Computed values

1. trigonal Hg2 S1 Se1 (#156): DFT-LDA wavenumber of the lowest-lying optical phonon at the Brillouin zone centre (negative if imaginary) 21.95 cm-1
2. tetragonal Al1 In2 Sb3 (#119): PET-OMat-S (machine-learned potential) wavenumber of the lowest-lying optical phonon at the Brillouin zone centre (negative if imaginary) 38.70 cm-1
3. trigonal Hg1 Mg1 Te3 Zn1 (#156), (0001)-plane biaxial strain: -3%: MACE-MPA-0 (machine-learned potential) wavenumber of the lowest-lying optical phonon at the Brillouin zone centre (negative if imaginary) 22.99 cm-1
4. monoclinic Co1 Cu1 Li4 O4 (#10): MACE-MPA-0 (machine-learned potential) wavenumber of the lowest-lying optical phonon at the Brillouin zone centre (negative if imaginary) 103.3 cm-1
5. trigonal Mg1 S1 Se1 Zn1 (#156), (0001) in-plane biaxial strain of +3%, no out-of-plane cell relaxation: DFT (PBE) wavenumber of the lowest-lying optical phonon at the Brillouin zone centre (negative if imaginary) 60.00 cm-1, average high-frequency dielectric constant 5.420
6. trigonal Ba1 Ga1 Ge1 H1 (#156), (11-20)-plane biaxial strain: +4.5%: WC wavenumber of the lowest-lying optical phonon at the Brillouin zone centre (negative if imaginary) 83.91 cm-1
7. orthorhombic As1 P1 Ru1 (#31), -1.5% uniaxial deformation along [001]: DFT (PBE) wavenumber of the lowest-lying optical phonon at the Brillouin zone centre (negative if imaginary) 129.6 cm-1
8. HP3-silicon disulfide, -3% uniaxial deformation along [100]: DFT (PBEsol) wavenumber of the lowest-lying optical phonon at the Brillouin zone centre (negative if imaginary) 114.9 cm-1
9. GaAlN2 (P3m1), +1% uniaxial strain along [0001]: DFT (PBEsol) wavenumber of the lowest-lying optical phonon at the Brillouin zone centre (negative if imaginary) 115.4 cm-1, average high-frequency dielectric constant 5.160, direction-averaged n(0) 2.272, optical birefringence (extraordinary minus ordinary) 0.047; vs experimental value: Al0.5Ga0.5N (alloy, P63mc): electronic permittivity = 4.4 (film, in the basal plane, infrared ellipsometry)
10. orthorhombic Hf1 O6 Sn2 Ti1 (#25), constrained to the Pb$_{2}$HfTiO$_{6}$ lattice: DFT (PBE) wavenumber of the lowest-lying optical phonon at the Brillouin zone centre (negative if imaginary) -76.35 cm-1, average high-frequency dielectric constant 6.519
11. AgCuAl2 (R3m): EAM (force field) wavenumber of the lowest-lying optical phonon at the Brillouin zone centre (negative if imaginary) 71.30 cm-1
12. tetragonal Hg1 Li2 Si1 Te4 (#121): DFT (PBEsol) wavenumber of the lowest-lying optical phonon at the Brillouin zone centre (negative if imaginary) 30.51 cm-1
13. CdHgSTe (P3m1): PET-OMat-S+D3(BJ) (machine-learned potential) wavenumber of the lowest-lying optical phonon at the Brillouin zone centre (negative if imaginary) 12.93 cm-1
14. monoclinic B3 Cd4 O10 Sb1 (#8): MACE-MPA-0 (machine-learned potential) wavenumber of the lowest-lying optical phonon at the Brillouin zone centre (negative if imaginary) 53.26 cm-1
15. SnGeSe4 (Cmmm): DFT (PBEsol) wavenumber of the lowest-lying optical phonon at the Brillouin zone centre (negative if imaginary) -83.33 cm-1
16. rhombohedral thallium bismuth sulfide (TlBiS$_{2}$) (#166), (0001) in-plane biaxial strain of +1.5%, no out-of-plane cell relaxation: PET-OMat-S (machine-learned potential) wavenumber of the lowest-lying optical phonon at the Brillouin zone centre (negative if imaginary) 33.33 cm-1